Calculated properties

- tetragonal Zr3Pd5 (P4/mmm): PET-OMAD-S (machine-learned potential) c44 47.14 GPa, Hill-averaged Poisson ratio 0.376, polycrystalline longitudinal sound velocity 4.554 km s⁻¹, S-wave velocity of the polycrystalline material 2.031 km s⁻¹, Debye temperature from elastic constants 264.7 K
- orthorhombic MnFe2B4 (Immm): hybrid DFT (HSE06) computed band-gap energy 0.00 eV
- orthorhombic PtCuAl2 (Imm2): DFT-PBEsol mean density of states in a window of roughly ±0.2 eV centred on E_F 0.354 states/eV per atom, mean Fermi speed 7.400 10⁵ m/s
- rhombohedral SnNBr (R-3m): rev-vdW-DF2 computed band-gap energy 0.53 eV
- trigonal In2Al4As5Sb (P3m1), constrained to the In2Al4P5Sb lattice: DFT (r2SCAN) average nearest-neighbor distance 2.438 angstrom, average distance from the As site to its 4 nearest neighbors 2.464 angstrom
- monoclinic Co2Cu3Pt3 (Pm), constrained to the Co2Cu3Ni3 lattice: hybrid DFT (HSE06) computed band-gap energy 0.00 eV
- trigonal NaLiCuF6 (P-31c): DFT-PBEsol mean density of states in a window of roughly ±0.4 eV centred on E_F 0.350 states/eV per atom, spin polarization around the Fermi energy 77.52 %, maximum local spin moment 0.496 μB, ΔE relative to the P312 configuration -0.980 meV/atom
- rhombohedral LuGe3O6H3 (R3m): MACE-MPA-0 (machine-learned potential) (remark: doubtful: it relaxed to a cell whose proportions differ from the given one's by over 8%) volume per atom 14.9 Å3/atom
- cubic NbCr3C4 (Pm-3m), biaxially strained by -2% in the (001) plane: DFT (r2SCAN) mean density of states in a window of roughly ±0.2 eV centred on E_F 0.539 states/eV per atom, spin polarization around the Fermi energy 75.57 %, maximum local spin moment 2.083 μB
- Cs2NaMnH6 (P-3m1): B1WC net spin moment 0.20 μ_B/atom
- PrPtPdGa (P63mc): PET-OMat-S (machine-learned potential) (remark: without LO-TO splitting) maximum zone-center phonon frequency (no LO-TO splitting) 176 cm-1
- Sr2Pd3ZnGe4 (P-4m2), +1% uniaxial strain along [001], other dimensions held: hybrid DFT (HSE06) mean density of states in a window of roughly ±0.2 eV centred on E_F 0.372 states/eV per atom, strain energy 0.809 meV/atom, tension-positive uniaxial stress 1.158 GPa
- hexagonal Zr3O (P6322): BEEF-vdW volume per atom 18.2 Å3/atom; vs experiment: Zr3O (R-3c): volume = 17.83 Å³/atom (diffraction)
- rhombohedral Sr4CoAg3 (R-3m): PET-OMat-S (machine-learned potential) (remark: not the ground state; without LO-TO splitting) maximum zone-center phonon frequency (no LO-TO splitting) 125 cm-1
- monoclinic InSbF6 (C2/m), +3% [100] uniaxial strain: hybrid DFT (HSE06) computed E_g (direct) 4.757 eV, hole effective mass (harmonic mean over directions) 0.976 m₀, strain energy -0.017 meV/atom, tension-positive uniaxial stress 0.784 GPa
- C6H6S6 (P21/c), +1.6% uniaxial strain along [010]: r2SCANh computed E_g (direct) 3.390 eV